Q: What does PET-MAD-S 1.6 (machine-learned potential) give for MgSbF₅ (space group P2₁/c, no. 14) (biaxially strained by +0.8% in the (010) plane)?
A: The strain energy E_s is 0.408 meV per atom and the mean biaxial stress (tension positive) is 0.584 GPa.

Q: What does DFT-PBE give for Pd (space group Fm-3m)?
A: The atomic volume is 15.3 Å^3/atom.
Measurements on it find a volume of 14.71 Å³/atom (diffraction).

Task: estimate the HSE06@PBE result for GeSn2N4 (space group P21/m) (+2% uniaxial strain along [001]).
Answer: calculated E_gap 1.74 eV

Task: estimate the DFT-PBE result for Al3As2PO12 (space group C2).
Answer: minimum first-shell coordination distance d_min of O 1.538 Å and d_max from O to its first coordination shell 1.769 Å

Task: estimate the DFT-PBE result for La₃ScO₆ (space group P3m1, no. 156).
Answer: atomic volume 15.3 Å^3/atom

Q: What does CHGNet 0.3.0 (machine-learned potential) give for yuanjiangite (AuSn)?
A: The wavenumber of the lowest-lying optical phonon at the Brillouin zone centre (negative if imaginary) is 13.42 cm-1.

Task: estimate the revPBE result for germanium-IV (P = 1 GPa).
Answer: DOS within ~0.2 eV of E_F 0.177 states/eV per atom

Task: estimate the HSE06@PBE result for Ga2AlBP4 (space group Pm).
Answer: calculated direct gap E_g,dir 1.527 eV

Task: estimate the DFT (LDA) result for Ru₂RhCo (space group P2/m, no. 10) (+2.25% shear, axes [100] and [010]).
Answer: average nearest-neighbour interatomic distance 2.565 Å, minimum first-shell coordination distance d_min of Rh 2.565 Å and d_max from Rh to its first coordination shell 2.616 Å

Task: estimate the rev-vdW-DF2 result for indium nitride (space group P-6m2, no. 187).
Answer: atomic volume 13.6 Å^3/atom
Experimentally, InN (P63mc) has a volume of 15.39 Å³/atom (diffraction).

Q: What does DFT-PBEsol give for zirconium silicate (space group F-43m, no. 216)?
A: The calculated direct gap E_g,dir is 5.009 eV.

Q: What does PET-OMat-S (machine-learned potential) give for YGa2AlN4 (space group P-42m)?
A: The formation energy from the elements is -0.85 eV atom⁻¹.

Task: estimate the DFT-PBE result for HfSiO4 (space group P63mc).
Answer: atomic volume 23.3 Å^3/atom
When HfSiO4 (I41/amd) is measured, the volume is 10.73 Å³/atom (diffraction).

Task: estimate the PBE+D3 result for Si₇C₄Ge₃ (space group Cm, no. 8).
Answer: formation energy from the elements 0.21 eV atom⁻¹

Task: estimate the PBE+D3(BJ) result for Cd2AsCl (space group P3m1) (remark: doubtful).
Answer: C44 5.49 GPa and Poisson's ratio (Voigt–Reuss–Hill average) 0.427

Q: What does HSE03 give for CdHgZnS3 (space group P3m1) (remark: doubtful: differences from other cells or methods may come from unequal k-meshes, smearings or other settings)?
A: The calculated direct gap E_g,dir is 1.366 eV.

Task: estimate the DFT-r2SCAN result for InGaSTe (space group Pm) (remark: doubtful: the k-points may have missed a band edge, or a crossing of bands).
Answer: electron band mass 0.38 mₑ

Q: What does DFT-PBE give for Hf₉MoCr₃Mn (space group P6₃/mmc, no. 194)?
A: The atomic volume is 18.6 Å^3/atom.

Q: What does DFT-r2SCAN give for PbTi₂GeO₆ (space group P4mm, no. 99)?
A: The orientationally averaged effective hole mass (harmonic average) is 0.605 mₑ.

Q: What does DFT (LDA) give for NaCrO2 (space group C2/m) (-4.5% biaxial strain in the (001) plane)?
A: The total magnetic moment per atom is 0.00 μB per atom.

Task: estimate the DFT-PBE result for GeZrO₃ (space group I4/m, no. 87) (P = 0.5 GPa).
Answer: electron band mass 0.48 mₑ

Task: estimate the DFT-PBE result for a sheet of VSn2S6.
Answer: total magnetic moment per atom 0.11 μB per atom

Task: estimate the DFT-PBE result for GeTi₃O₈ (space group Pmmm, no. 47).
Answer: orientationally averaged effective hole mass (harmonic average) 2.183 mₑ

Q: What does DFT-r2SCAN give for Sr₂TiSnO₆ (space group P4/mmm, no. 123)?
A: The calculated direct gap E_g,dir is 3.424 eV.